1. WHfO₄ (#7): DFT-r2SCAN atomic volume 10.9 Å^3/atom
2. TaAsP (#12): DFT-r2SCAN atomic volume 17.1 Å^3/atom
3. TiZrHf₂O₈ (#111): WC atomic volume 10.7 Å^3/atom
4. In₂K₃Cs₉As₆ (#6): PET-OMat-S (machine-learned potential) atomic volume 41.9 Å^3/atom
5. InAl₂Sc₃N₆ (#8): vdW-DF2 atomic volume 11.6 Å^3/atom
6. ordered PdGe₀.₅Si₀.₅ (#31): PET-OMat-S (machine-learned potential) atomic volume 15.8 Å^3/atom
7. IrTiO₄ (#65): DFT-PBEsol atomic volume 10.5 Å^3/atom
8. As2Se3 (C2/m): PBE+D3(BJ) atomic volume 22.9 Å^3/atom; vs experiment: volume = 23.13 Å³/atom (diffraction)